{"compound": "hexagonal CeCuSn", "space_group": "P6_3mc", "system": "in the CeAgSn lattice", "method": "PBE+D3", "electronic DOS in a window of about ±0.2 eV centered on the Fermi energy [states/eV per atom]": 2.459, "spin polarization P close to the Fermi level [%]": 91.23, "maximum spin magnetic moment on a single atom [Bohr magnetons]": 0.763}
{"compound": "monoclinic Nb2WMo2", "space_group": "C2/m", "method": "PW91", "electronic DOS in a window of about ±0.2 eV centered on the Fermi energy [states/eV per atom]": 0.538}
{"compound": "hexagonal TiTaS2Te2", "space_group": "P-6m2", "system": "at 1 GPa", "method": "r2SCAN+rVV10", "electronic DOS in a window of about ±0.2 eV centered on the Fermi energy [states/eV per atom]": 0.708}
{"compound": "Ta3SnS8", "system": "sheet", "method": "GGA-PBEsol", "remark": "doubtful", "electronic DOS in a window of about ±0.2 eV centered on the Fermi energy [states/eV per atom]": 0.451}
{"compound": "orthorhombic Ta2WMo2", "space_group": "Fmmm", "system": "uniaxial strain ∥ [001]: +1.6%, transverse dimensions constant", "method": "SCAN", "electronic DOS in a window of about ±0.2 eV centered on the Fermi energy [states/eV per atom]": 0.539}
{"compound": "Na", "space_group": "Im-3m", "method": "GGA-PBEsol", "electronic DOS in a window of about ±0.2 eV centered on the Fermi energy [states/eV per atom]": 0.457, "avg. Fermi velocity vF [10⁵ m/s]": 10.70}
{"compound": "rhombohedral chromium(III) selenide (Cr2Se3)", "space_group": "R-3", "method": "WC", "electronic DOS in a window of about ±0.2 eV centered on the Fermi energy [states/eV per atom]": 0.100, "maximum spin magnetic moment on a single atom [Bohr magnetons]": 2.545, "experimental value": "ordered moment 2.6 μB (for Cr, 6.5 K, quoted from the magnetic structure study of Adachi et al.)"}
{"compound": "tetragonal KLaSn2Se6", "space_group": "P4/mmm", "system": "in the KLaSn2S6 lattice", "method": "GGA-PBEsol", "remark": "doubtful", "electronic DOS in a window of about ±0.2 eV centered on the Fermi energy [states/eV per atom]": 0.202}
{"compound": "MnP-type PdSi", "space_group": "Pnma", "system": "+1.5% biaxial strain in the (001) plane", "method": "GGA-PBEsol", "electronic DOS in a window of about ±0.2 eV centered on the Fermi energy [states/eV per atom]": 0.246}
{"compound": "FeB-type titanium monosilicide", "system": "uniaxially strained by +2.4% along [001]", "method": "GGA-PBE", "electronic DOS in a window of about ±0.2 eV centered on the Fermi energy [states/eV per atom]": 0.325}
{"compound": "trigonal Y2AuAlSe5", "space_group": "P3m1", "method": "GGA-PBEsol", "electronic DOS in a window of about ±0.2 eV centered on the Fermi energy [states/eV per atom]": 0.135}
{"compound": "rhombohedral MnFeO3", "space_group": "R3c", "method": "GGA-PBE", "remark": "doubtful", "electronic DOS in a window of about ±0.2 eV centered on the Fermi energy [states/eV per atom]": 0.709, "spin polarization P close to the Fermi level [%]": -37.08}
{"compound": "rhombohedral SrSnCSe", "space_group": "R3m", "system": "at 2 GPa", "method": "r²SCAN", "remark": "doubtful", "electronic DOS in a window of about ±0.2 eV centered on the Fermi energy [states/eV per atom]": 0.186}
{"compound": "tetragonal CoCu", "space_group": "P4/nmm", "method": "WC", "electronic DOS in a window of about ±0.2 eV centered on the Fermi energy [states/eV per atom]": 0.887, "avg. Fermi velocity vF [10⁵ m/s]": 3.365, "spin polarization P close to the Fermi level [%]": -59.81, "maximum spin magnetic moment on a single atom [Bohr magnetons]": 1.511}
{"compound": "ZrTi4N5", "space_group": "Immm", "system": "at 1.5 GPa", "method": "GGA-PBEsol", "electronic DOS in a window of about ±0.2 eV centered on the Fermi energy [states/eV per atom]": 0.390}
{"compound": "tetragonal PbZnSSe", "space_group": "P4/mmm", "system": "at 4 GPa", "method": "GGA-PBE", "electronic DOS in a window of about ±0.2 eV centered on the Fermi energy [states/eV per atom]": 0.212, "avg. Fermi velocity vF [10⁵ m/s]": 7.403}